DFT results

| compound | symmetry | case | functional | remark | result | experiment |
|---|---|---|---|---|---|---|
| CdS₂O₇ (cadmium disulfate) | P-1 | - | DD-r2SCANH | - | calculated smallest direct gap 9.178 eV | - |
| Co₉AgCu₂ | P-1 | - | EAM (force field) | - | volume 11.8 Å³ per atom | - |
| YRu | Pm-3m | -0.75% uniaxial strain along [111] | HSE06 | - | volume 19.3 Å³ per atom | - |
| Ba₂SeH₂ | I4/mmm | +0.8% axial strain in the [100] direction | PBEsol | - | electron effective mass 0.45 electron masses | - |
| CdFeRh₄Al₂ | P4/mmm | - | r2SCAN+rVV10 | - | formation energy -0.66 eV per atom | - |
| Cu₂GeS₃ (copper germanium sulfide) | Imm2 | - | PBEsol+D3(BJ) | - | density of states within about 0.2 eV of the Fermi level 0.089 states/eV per atom | - |
| AuAg₂Te₂ | C2/m | - | HSE06 | - | density of states within about 0.2 eV of the Fermi level 0.122 states/eV per atom | - |
| BP (boron phosphide) | P6₃/mmc | -0.75% biaxial strain parallel to (0001) | LDA | - | calculated smallest direct gap 0.743 eV | BP (F-43m): smallest direct gap 4.25 eV (film, photo- and electroreflectance) |
| ZnPbO₃ | R32 | - | AM05 | doubtful: it includes the strain energy of another functional's geometry | formation energy -1.00 eV per atom | - |
| Mn₂FeZnC | P4/mmm | - | PBEsol | doubtful | density of states within about 0.2 eV of the Fermi level 0.908 states/eV per atom; magnetocrystalline anisotropy (positive for an easy axis) 0.087 meV/atom; magnetocrystalline anisotropy per volume (positive for an easy axis) 1.284 MJ/m³; orbital moment of the most magnetic element 0.042 μB | - |
| TiPdSi2 | P4/mmm | +1% biaxial strain in the (001) plane | LDA | - | calculated band gap 0.00 eV | - |
| CaMgSn2O6 | Pmn21 | - | r2SCAN | doubtful | hole mass (harmonic mean over directions) 4.272 m_e | - |